TaReS₂Te₂ (space group P6̄m2) by DFT (LDA) => average DOS within approximately ±0.2 eV of the Fermi level 0.572 states/eV per atom
Na2CrO4 (space group Cmcm) by DFT (LDA) (remark: doubtful: it includes the strain energy of another functional's geometry) => formation energy -2.26 eV per atom; vs measured: formation enthalpy -1336 kJ/mol (rhombic, 298 K)
ordered In₀.₅Al₀.₅N (space group P3m1) by HSE03 => calculated energy gap 1.51 eV; vs measured: In0.5Al0.5N (alloy, wurtzite, P63mc): optical gap 2.56 eV (film, sputtered on sapphire, degenerate n-type 10^20-10^21 cm-3, Burstein-Moss shifted)
hcp yttrium (space group P6₃/mmc), uniaxial strain ∥ [112̄0]: +0.75% by DFT-PBEsol => volume 31.4 Å3/atom; vs measured: unstrained Y (P63/mmc): volume 33.18 Å³/atom (diffraction)
TiVO₄ (space group P4̄2₁m), uniaxial strain ∥ [110]: -1.5% by DFT-PBEsol => mean lateral strain ε_lat 0.423 %
Sc₂GaN₃ (space group P3̄m1), (0001) in-plane biaxial strain of -1.2% by DFT-PBEsol => volume 10.4 Å3/atom
HfGeSi₄O₁₂ (space group C2) by DFT-PBEsol => density 3.621 g/cm³, average nearest-neighbor distance 1.649 Å, cell parameter a 9.197 Å, cell parameter along the b axis 4.908 Å, cell length c 11.28 Å, conventional unit cell angle β 90.47 °
TiRu₂IrO₈ (space group P2/m) by DFT-PBEsol (remark: doubtful: it includes the strain energy of another functional's geometry) => formation energy -1.50 eV per atom
NbMnCoAl (space group F4̄3m) by MACE-MPA-0 (machine-learned potential) => lowest zone-centre optic mode frequency (negative when imaginary) 210.9 cm-1
Sn₃C (space group P3m1) by DFT (LDA) => average DOS within approximately ±0.2 eV of the Fermi level 0.512 states/eV per atom, average Fermi velocity 6.104 10⁵ m/s
ordered W₀.₂₅Mo₀.₇₅Te₂ (space group P6̄m2), uniaxial strain ∥ [112̄0]: -3% by rVV10 => cell length c 28.66 Å, density 7.901 g/cm³, average nearest-neighbor distance 2.751 Å, minimum first-shell distance around Te 2.750 Å, maximum distance from Te to its first-shell neighbors 2.776 Å, mean lateral strain ε_lat 0.652 %
Zn₃BN₃ (space group P4/mmm) by rVV10 => average DOS within approximately ±0.2 eV of the Fermi level 0.065 states/eV per atom
Mn₂PtNi₅ (space group Pmmm), uniaxial strain ∥ [100]: +1% by DFT-PBE => average DOS within approximately ±0.2 eV of the Fermi level 1.040 states/eV per atom, spin polarization ratio near the Fermi energy 12.03 %, highest spin moment of any atom 3.228 μB
ordered WS₁.₇₅Te₀.₂₅ (space group Cm), uniaxial strain ∥ [100]: -1.6% by PET-MAD-S 1.6+D3(BJ) (machine-learned potential) => strain-induced change in total energy 3.329 meV per atom, applied uniaxial stress (σ > 0 for tension) -3.507 GPa
AgSn₂ (space group Fm3̄m) by DFT-PBE => compression modulus 54 GPa
silver copper sulfide (space group Pnma), uniaxial strain ∥ [010]: +0.5% by DFT-PBE => maximum distance from Cu to its first-shell neighbors 2.339 Å, mean lateral strain ε_lat -0.193 %
CoTa2O6 (space group P42/mnm), spins ferromagnetic by DFT-r2SCAN => formation energy -2.73 eV per atom
α-germanium telluride, (112̄0) in-plane biaxial strain of -0.8% by DFT-PBEsol (remark: without LO-TO splitting) => highest-frequency Γ mode without LO–TO splitting 120 cm-1; vs measured: unstrained GeTe (rhombohedral, R3m): highest zone-centre phonon 122 cm⁻¹ (A1 mode, Raman)
NaTi2CAs (space group P4mm) by MACE-MPA-0 (machine-learned potential) (remark: without LO-TO splitting) => highest-frequency Γ mode without LO–TO splitting 474 cm-1
ordered Si₀.₂₅Ge₀.₇₅O₂ (space group Immm), (001) in-plane biaxial strain of +3% by MACE-MPA-0 (machine-learned potential) => strain-induced change in total energy 31.26 meV per atom, mean in-plane normal stress in the tension-positive convention 16.89 GPa
GaB₃N₃P (space group Pmm2), P = 2 GPa by GFN1-xTB (tight binding) => harmonic mean of the directional hole effective masses 0.626 m0
Rb₂Se₅ (space group P2₁2₁2₁) by DFT-PBE => density 3.748 g/cm³, average nearest-neighbor distance 2.705 Å, cell parameter a 6.870 Å, cell parameter along the b axis 7.123 Å, cell length c 20.49 Å, average first-shell bond length around the Rb site 3.740 Å; vs measured: a = 6.91, b = 7.135, c = 18.299 Å (diffraction, on the paper's own axes)
Ge2SSe (space group P21/m), +1.5% uniaxial strain along [010], other dimensions held by GLLB-SC (remark: doubtful) => effective mass of electrons 0.29 m0
PtAgPb (space group Imma) by DFT-PBE => average DOS within approximately ±0.2 eV of the Fermi level 0.657 states/eV per atom
MoSeTe, free-standing 2D crystal by DFT-HSE06 (remark: doubtful) => E_vac − E_VBM 5.90 eV
MgSn₅O₆ (space group Cm) by r2SCAN+D3(BJ) => formation energy -1.61 eV per atom
WVS₄ (space group P3̄m1), (0001) in-plane biaxial strain of +1% by PBE+D3(BJ) => net magnetization 0.13 μ_B/atom
La₂Pd₂Pb (space group P4/mbm) by PET-MAD-S 1.6 (machine-learned potential) (remark: without LO-TO splitting) => highest-frequency Γ mode without LO–TO splitting 138 cm-1
PbHgSSe (space group R3m) by DFT-PBEsol => cell parameter a 4.115 Å, cell length c 19.76 Å, density 8.916 g/cm³, average nearest-neighbor distance 2.837 Å, minimum first-shell distance around Se 2.852 Å, maximum distance from Se to its first-shell neighbors 3.012 Å
HfZr₆RuN₈ (space group P2/m) by DFT-HSE06 => calculated energy gap 0.00 eV
VZnAs (space group C2) by DFT-PBEsol => formation energy -0.11 eV per atom
thortveitite-type yttrium disilicate by DFT-PBEsol => G_H 59.35 GPa, E_VRH 156.6 GPa, polycrystalline Poisson's ratio ν (Hill average) 0.320, polycrystalline longitudinal sound velocity 7.448 km s⁻¹, transverse acoustic velocity v_T in polycrystalline form 3.836 km s⁻¹; vs measured: shear modulus 65 GPa, Young's modulus 188 GPa (beta (type C), ceramic, 300 K, nanoindentation), Poisson's ratio 0.32